[r2SCAN+rVV10] GeSc2Te4 (R-3m), +0.5% biaxial strain in the (0001) plane: volume = 29 Å³/atom
[GFN1-xTB (tight binding)] wurtzite InN (P63mc), -1.6% uniaxial strain along [11-20]: volume = 17 Å³/atom; vs measured: unstrained InN (P63mc): volume = 15.39 Å³/atom (diffraction)
[SG4] MgBeSnPbP₂As₂ (P1): volume = 24 Å³/atom
[SevenNet-0 (machine-learned potential)] NbW₃ (Immm), pressurized to 4 GPa: volume = 16 Å³/atom
[r2SCAN meta-GGA] SbGa₃Se₄TeS (Cm): volume = 28 Å³/atom
[SCAN+rVV10] CdBeSeTe (P3m1): volume = 25 Å³/atom
[DFT-LDA] In2Sb2SeSTe4 (P2/m): volume = 28 Å³/atom
[HSE06 hybrid DFT] KHg2GaSe4 (I-4): volume = 31 Å³/atom